First-principles data

Na2Nb3O6 (P63/mcm) was studied in SCAN, where its density equals 5.36 g/cm³ and its states at Fermi level equals 0.18 per eV per atom.
ordered Sr2Ag3Mg0.5Hg0.5As3O12 (P-1, no. 2) was studied in r2SCANh, where its energy of formation equals -1.63 eV per atom.
Within DFT-r2SCAN, the (011) surface of CrV2O5 (Cmcm) is found to have a work function of 4.18 eV.
Sr5Ru3H16 (R3m, no. 160) was studied in DFT-HSE06, where its computed band gap with spin-orbit coupling equals 2.47 eV.
ordered Ga1.5Al0.5O3 (I41/amd, no. 141) (ion: Cu, by: interstitial, directions: 1) was studied in HSE06 (on a learned potential's structures, which DFT didn't relax again where its forces were small, with any size correction from that potential's own relaxations, and in HSE06's lattice) (remark: here with no correction for the supercell's size), where its migration barrier for interstitial Cu along the easiest path, by HSE06 equals 5.06 eV.
Nb2Be17 (R-3m) was studied in DFT-r2SCAN, where its volume equals 8.8 Å³ per atom.
Within DFT-r2SCAN, Rb5Ba3WSb3O16 (P1, no. 1) is found to have a bulk modulus of 39 GPa.
Ti2MoN3 (P-3m1, no. 164) was studied in DFT-r2SCAN, where its shear modulus equals 165 GPa and its Young's modulus equals 422 GPa.
Within r2SCAN+rVV10, the (01-12) surface of TeF6 (R-3) is found to have a surface energy of 0.12 J/m².
Ti2OsO6 (Pbcn, no. 60) was studied in DFT-r2SCAN, where its shear modulus equals 95 GPa and its Young's modulus equals 252 GPa.
Bi3Zn2Ta3O14 (R-3m, no. 166) was studied in DFT-HSE06, where its volume equals 12.8 Å³ per atom.
Within HSE06, as a correction to r2SCAN, the (100) surface of RbSc3Ta2W2O16 (P2/c, no. 13) is found to have an ionisation energy by HSE06 at the most stable face of 4.09 eV and an electron affinity by HSE06 of -0.88 eV.
Ag3CrGe12Te16 (R3m, no. 160) was studied in DFT-r2SCAN, where its bulk modulus equals 35 GPa.
Within DFT-r2SCAN, Cs2SiTe3 (C2/m) is found to have a computed band gap of 1.38 eV.
NaBi7Cu7RuO8Se8 (Pm, no. 6) was studied in HSEsol, where its volume equals 17.1 Å³ per atom.
Hf12Ti5N18 (P-3m1, no. 164) was studied in DFT-r2SCAN, where its energy of formation equals -1.85 eV per atom.
InGaO3 II was studied in G0W0@r2SCAN (with r2SCAN's spin-orbit coupling added), where its computed excess of the least direct gap over the band gap by G0W0 with spin-orbit coupling equals 0.29 eV.
InAlF6 (R-3) was studied in r2SCAN+rVV10, where its energy of formation equals -3.37 eV per atom.
Within DFT-HSE06, Sr3W2O9 (C2/c, no. 15) is found to have a computed least direct gap of 4.45 eV, a density of 7.08 g/cm³ and an energy above competing phases of 29 meV/atom.
Within the study of doping limits (r2SCAN+rVV10, against HSE06's band edges), indium(II) telluride (P-62c, no. 190) is found to have a p-type doping limit above the valence-band top of -0.37 eV.
The (101) surface of B19 MoIr was studied in DFT-r2SCAN, where its surface energy equals 3.22 J/m².
Within a Pourbaix diagram (r2SCAN, with tabulated energies of ions and oxides), MnFe4Co6Si (Immm, no. 71) (pH: 0) is found to have a driving force to decompose in water at pH 0 and 0.34 V of 1.91 eV per atom, a share of its atoms other than O and H that dissolve or leave as gas at pH 0 and 0.34 V of 100 % and a volume of the solids with oxygen that it turns into at pH 0 and 0.34 V, over its own of 0.0.
Within DFT-r2SCAN, Sc3B5Bi (P-6m2, no. 187) is found to have an energy of formation of -0.77 eV per atom.
Within r2SCAN+rVV10, ZnInAlSnN4 (P21) is found to have a shear modulus of 78 GPa and a Young's modulus of 202 GPa.
The (001) surface of Ru3Ge (C2/m, no. 12) was studied in learned potential, on a structure that it relaxed and DFT didn't, where its adsorption energy of CO by a learned potential, on a structure that it relaxed and DFT didn't equals -0.97 eV.
Within r2SCAN+rVV10, Cd4ZnBe3S8 (Pc, no. 7) is found to have a volume of 19.6 Å³ per atom.
Within r2SCAN+rVV10, the (111) surface of tetragonal arsenic anhydride is found to have a surface energy of 1.03 J/m².
Experiment gives RuSbS (arsenopyrite type, P21/c) a density of 7.76 g/cm³ (298 K, X-ray density). RuSbS (P21) was studied in r2SCAN+rVV10, where its density equals 7.68 g/cm³, its energy above competing phases equals 41 meV/atom and its cohesive energy equals 4.70 eV/atom.
Cs2NiAs2 (Cmcm, no. 63) was studied in DFT-r2SCAN, where its net moment equals 0.00 μB per atom.
NaAc3GeS3 (Pm-3m) was studied in DFT-r2SCAN, where its density equals 6.04 g/cm³, its energy above competing phases equals 2 meV/atom, its cohesive energy equals 4.94 eV/atom and its states at Fermi level equals 0.05 per eV per atom.
When AlAs (F-43m) is measured, the ionisation energy is 6 eV. The (10-10) surface of wurtzite aluminium arsenide (P63mc, no. 186) was studied in DFT-r2SCAN, where its ionization potential equals 5.59 eV.
Within DFT-r2SCAN, Ga7RhTi8O28 (P1, no. 1) is found to have a shear modulus of 33 GPa and a Young's modulus of 90 GPa.